| formula | symmetry | method | volume per atom [Å³/atom] | experimental value |
|---|---|---|---|---|
| gadolinium orthoferrite | Pnma, No. 62 | r2SCAN+rVV10 | 11.4 | volume = 11.50 Å³/atom (diffraction) |
| Pb3(B3O7)(NO3) | Pnma, No. 62 | vdW-DF2 | 14.8 | volume = 13.46 Å³/atom (293 K, diffraction) |
| Li2In2SiS6 | Cc, No. 9 | r²SCAN | 22.4 | volume = 21.87 Å³/atom (296 K, diffraction) |
| α-ThSi2-type lanthanum disilicide | - | vdW-DF3-opt2 | 21.5 | - |
| cubic gadolinium oxide | - | r2SCAN+D4 | 15.6 | volume = 15.80 Å³/atom (293 K, diffraction) |
| diamond cubic Si | Fd-3m | revPBE | 20.7 | volume = 20.02 Å³/atom (diffraction) |
| iridium disulfide | Pnma, No. 62 | vdW-DF-cx | 16.6 | volume = 16.54 Å³/atom (diffraction) |
| Bi4Si3O12 | I-43d | r2SCAN+D4 | 14.2 | volume = 14.28 Å³/atom (diffraction) |
| rock-salt zirconium nitride | - | rVV10 | 12.4 | volume = 11.99 Å³/atom (diffraction) |
| CoS2 | Pa-3 | BLYP | 15.1 | volume = 14.16 Å³/atom (295 K, diffraction) |
| Cs2PdSe8 | I41/acd, No. 142 | vdW-DF-cx | 32.1 | - |
| NaLiHSiB3O8 | P21/c, No. 14 | rVV10 | 10.0 | volume = 9.90 Å³/atom (298 K, diffraction) |
| orthorhombic nickel monosilicide | Pnma, No. 62 | HSE06 | 11.8 | volume = 12.09 Å³/atom (diffraction) |
| Ni3Sn4 | C2/m | optB88-vdW | 18.4 | volume = 17.86 Å³/atom (diffraction) |
| C14 ZrAl2 | P63/mmc | PBEsol | 17.3 | - |
| niggliite (PtSn) | - | MS2 | 20.3 | volume = 19.78 Å³/atom (diffraction) |
| CsTbCdSe3 | Cmcm, No. 63 | revTPSS | 31.9 | volume = 31.23 Å³/atom (153 K, diffraction) |
| magnetoplumbite (lead hexaferrite) | - | r²SCAN | 10.7 | volume = 10.44 Å³/atom (diffraction) |
| cesium tin(IV) iodide | Fm-3m, No. 225 | vdW-DF-cx | 42.9 | volume = 43.67 Å³/atom (293 K, diffraction) |
| rock-salt nickel oxide | - | revPBE | 9.4 | volume = 9.11 Å³/atom (diffraction) |
| ytterbium | Fm-3m, No. 225 | r2SCAN+rVV10 | 34.0 | Yb (P63/mmc): volume = 41.63 Å³/atom (diffraction) |
| LuFe2O4 | R-3m, No. 166 | revPBE | 12.6 | volume = 12.34 Å³/atom (diffraction) |
| C15b ZrNi5 | - | r2SCANh | 12.3 | - |
| Rb3Ta2AsS11 | Cc | optB88-vdW | 26.2 | volume = 25.67 Å³/atom (100 K, diffraction) |